PW91 gives Cs2CuF6 (space group Fm-3m) (-4.5% biaxial strain in the (001) plane, other dimensions held) a net magnetic moment of 0.11 μB per atom. PET-OMAD-S+D3(BJ) (machine-learned potential) gives BaCa2F6 (space group P-3m1) a volume of 15.0 Å³ per atom. PET-OMat-S (machine-learned potential) gives Co3PtSi4 (space group R3) an elastic constant C44 of 70.99 GPa, a Poisson's ratio (Hill average) of 0.337, a longitudinal speed of sound in a polycrystal of 6.009 km/s, a transverse speed of sound in a polycrystal of 2.978 km/s and an elastic Debye temperature of 437.0 K. PBE predicts that O3TiZn (space group Pm-3m) (at 8 GPa) (remark: doubtful) has a density of states within about 0.2 eV of the Fermi level of 0.084 states/eV per atom. PBE predicts that Bi3Sb5 (space group R3m) has an elastic constant C44 of 22.02 GPa, a Poisson's ratio (Hill average) of 0.247, a longitudinal speed of sound in a polycrystal of 2.831 km/s, a transverse speed of sound in a polycrystal of 1.642 km/s and an elastic Debye temperature of 167.6 K. Measurements on O2Ti (P42/mnm) find a volume of 10.39 Å³/atom (diffraction). PET-MAD-S 1.6 (machine-learned potential) predicts that rutile O2Ti has a volume of 10.4 Å³ per atom. PBEsol gives CsCl-type AlPd ((110) biaxial strain, ε = +1%) a calculated band gap of 0.00 eV. MACE-MPA-0 (machine-learned potential) gives MnFe4Pt2Ni3 (space group Pm) (remark: without LO-TO splitting) a highest zone-center phonon frequency of 253 cm⁻¹. PBE predicts that YScIn2N4 (space group Pmm2) has a longest distance from Sc to its first shell of neighbours of 2.373 Å. PBEsol predicts that BiLi2NbO6 (space group R-3) ((11-20) biaxial strain, ε = -3%) has a lowest optical phonon at the zone centre (negative if imaginary) of 77.05 cm⁻¹. PET-OMat-S (machine-learned potential) gives HfRu8Sc3 (space group R3m) an elastic constant C44 of 42.95 GPa, a Poisson's ratio (Hill average) of 0.385, a longitudinal speed of sound in a polycrystal of 5.296 km/s, a transverse speed of sound in a polycrystal of 2.292 km/s and an elastic Debye temperature of 303.5 K. r2SCAN gives GeO6SiTi (space group P2) (-1% [010] uniaxial strain) a mean electron effective mass of 3.19 electron masses. PBE predicts that δ′-NTi2 (space group I41/amd) (-1.5% (100) biaxial strain, out-of-plane dimension fixed) has a density of states within about 0.2 eV of the Fermi level of 0.434 states/eV per atom, an energy relative to the unstrained cell of 7.847 meV/atom and a mean in-plane stress, positive in tension of -6.767 GPa. MACE-MPA-0 (machine-learned potential) predicts that Cd2O6SiSn (space group R3) has a shear modulus (Hill average) of 42.82 GPa, a Young's modulus (Hill average) of 116.3 GPa, an elastic constant C11 of 272.0 GPa, an elastic constant C12 of 130.6 GPa, an elastic constant C13 of 69.83 GPa and an elastic constant C33 of 188.1 GPa. PBE gives Ga2AlP3 (space group Imm2) (+2.25% shear strain between [001] and [100]) a lowest optical phonon at the zone centre (negative if imaginary) of 101.1 cm⁻¹ and a mean electronic relative permittivity of 9.716. PBEsol gives Ga3NP2 (space group P3m1) a lattice constant a of 3.639 Å, a lattice constant c of 8.942 Å, a density of 4.617 g/cm³ and a mean distance to the nearest neighbour of 2.153 Å.